Computed values

We ran DFT (PBEsol) on titanium tantalum germanide (TiTaGe2) in Pmmm and found that its bulk modulus is 152 GPa.
We ran DFT (PBEsol) on copper silver gallium bromide (CuAgGa2Br8) in C2 and found that its volume is 30.8 Å³/atom.
When intermetallic Mg3La in I4/mmm is calculated with r²SCAN+SOC, the volume is 27.3 Å³/atom. When Mg3La (Fm-3m) is measured, the volume is 26.29 Å³/atom (diffraction).
We ran HSE06 hybrid DFT on Sr2AuBi in Fm-3m (on the lattice of Sr2AuSb) and found that its calculated band gap is 0.62 eV.
We ran r2SCAN meta-GGA on Zn3MgS2Te2 in C2 and found that its density is 4.544 g/cm³, its mean distance to the nearest neighbour is 2.442 Å, its lattice constant a is 12.93 Å, its lattice constant b is 5.819 Å, its lattice constant c is 5.842 Å and its β of the conventional cell is 116.1 °.
We ran GW (G0W0 from PBEsol) on strontium calcium oxide (SrCa5O6) in C2/m ((001) in-plane biaxial strain of -1.5%) and found that its calculated smallest direct gap is 5.970 eV.
When Sc2CH2 in P-3m1 ((0001) in-plane biaxial strain of +1%) is calculated with HSE06 hybrid DFT, the volume is 10.9 Å³/atom.
When cobalt aluminum silicide (Co4Al3Si) in P4/mmm is calculated with PET-OMat-S (machine-learned potential), the shear modulus (Hill average) is 84.66 GPa, the Young's modulus (Hill average) is 220.0 GPa, the elastic constant C11 is 256.4 GPa, the elastic constant C12 is 147.5 GPa, the elastic constant C13 is 154.0 GPa and the elastic constant C33 is 223.2 GPa.